Computed values

Task: estimate the DFT-HSE06 result for Tl2SnF6 (P-3m1).
Answer: calculated minimum direct band gap 5.55 eV, calculated electronic band gap E_g with SOC included 5.35 eV and calculated smallest direct gap including spin–orbit coupling (SOC) 5.41 eV

Task: estimate the DFT-HSE06 result for strontium manganese vanadium oxide (SrMn2V2O8) (I41cd, no. 110).
Answer: calculated minimum direct band gap 3.46 eV

Q: What does DFT-HSE06 give for CrSi4O10 (P-1, no. 2)?
A: The calculated minimum direct band gap is 3.75 eV.

Task: estimate the r²SCAN+U result for LiFe(SeO4)2 (C2/m).
Answer: calculated minimum direct band gap 2.42 eV

Q: What does DFT-HSE06 give for zinc cobalt oxide (Zn4CoO5) (P3m1, no. 156)?
A: The calculated minimum direct band gap is 1.98 eV.
As measured, Zn0.8Co0.2O (alloy, wurtzite, P63mc) has a band gap of 3.17 eV (nanostructure, UV-Vis absorption).

Q: What does DFT-HSE06 give for SrLa2S2F4 (I4/mmm, no. 139)?
A: The calculated minimum direct band gap is 2.74 eV and the calculated electronic band gap E_g with SOC included is 2.69 eV.

Task: estimate the r²SCAN+rVV10 result for C20H20O6 (P-1, no. 2).
Answer: calculated minimum direct band gap 3.74 eV

Q: What does r²SCAN+rVV10 give for PbGa2Br4 (Cmmm)?
A: The calculated minimum direct band gap is 1.50 eV and the calculated electronic band gap E_g with SOC included is 1.09 eV.

Q: What does r²SCAN+rVV10 give for In2UI8 (C2/m)?
A: The calculated minimum direct band gap is 1.08 eV and the calculated electronic band gap E_g with SOC included is 0.89 eV.

Q: What does DFT-HSE06 give for sodium cerium arsenide (Na2CeAs2) (P-3m1, no. 164)?
A: The calculated minimum direct band gap is 1.58 eV and the calculated electronic band gap E_g with SOC included is 1.09 eV.

Q: What does DFT-HSE06 give for ThBrF3 (Pnma, no. 62)?
A: The calculated minimum direct band gap is 5.10 eV, the calculated electronic band gap E_g with SOC included is 5.08 eV and the calculated smallest direct gap including spin–orbit coupling (SOC) is 5.08 eV.

Task: estimate the DFT-HSE06 result for potassium silver molybdenum bromide (KAg2MoBr8) (P-1, no. 2).
Answer: calculated minimum direct band gap 0.63 eV

Q: What does DFT-HSE06 give for barium bismuth aluminum oxide (BaBiAlO4) (P21/m, no. 11)?
A: The calculated minimum direct band gap is 4.15 eV, the calculated electronic band gap E_g with SOC included is 3.99 eV and the calculated smallest direct gap including spin–orbit coupling (SOC) is 3.99 eV.

Q: What does DFT-HSE06 give for lithium lead ruthenium chloride (Li2PbRuCl8) (P-1, no. 2)?
A: The calculated minimum direct band gap is 1.56 eV.

Q: What does DFT-HSE06 give for cesium sodium tin phosphide (Cs3Na2SnP3) (Cmce, no. 64)?
A: The calculated minimum direct band gap is 1.95 eV, the calculated electronic band gap E_g with SOC included is 1.94 eV and the calculated smallest direct gap including spin–orbit coupling (SOC) is 1.94 eV.

Q: What does DFT-HSE06 give for lithium cerium plutonium selenide (Li3CePu2Se6) (C2/m, no. 12)?
A: The calculated minimum direct band gap is 2.49 eV.

Q: What does GW (G₀W₀@r²SCAN) give for mercury cadmium telluride (HgCd4Te5) (R3m, no. 160)?
A: The calculated minimum direct band gap is 1.11 eV, the quasiparticle weight at the valence band maximum is 0.74, the quasiparticle weight at the conduction band minimum is 0.77, the calculated electronic band gap E_g with SOC included is 0.86 eV and the calculated smallest direct gap including spin–orbit coupling (SOC) is 0.86 eV.
Experiment gives HgCd4Te5 (alloy, F-43m) a band gap of 1.05 eV (300 K, optical transmission).

Task: estimate the r²SCAN+rVV10 result for cesium lanthanum cerium sulfide (Cs2LaCeS4) (P-3m1, no. 164).
Answer: calculated minimum direct band gap 0.76 eV

Task: estimate the DFT-HSE06 result for nickel iron selenide (NiFeSe2) (P-4m2, no. 115).
Answer: calculated minimum direct band gap 1.03 eV

Task: estimate the DFT-HSE06 result for BaCF (C2/m, no. 12).
Answer: calculated minimum direct band gap 4.76 eV and calculated electronic band gap E_g with SOC included 4.59 eV

Task: estimate the r²SCAN+U result for weberite-type Na2MgCrF7.
Answer: calculated minimum direct band gap 4.18 eV

Task: estimate the DFT-HSE06 result for FrAs4O6Cl (P6/mmm, no. 191).
Answer: calculated minimum direct band gap 4.83 eV, calculated electronic band gap E_g with SOC included 4.70 eV and calculated smallest direct gap including spin–orbit coupling (SOC) 4.82 eV

Q: What does DFT-HSE06 give for SrHBr3 (Pna21)?
A: The calculated minimum direct band gap is 5.58 eV and the calculated electronic band gap E_g with SOC included is 5.53 eV.

Task: estimate the r²SCAN+rVV10 result for potassium gadolinium manganese selenide (KGdMnSe3) (Cmcm, no. 63).
Answer: calculated minimum direct band gap 2.02 eV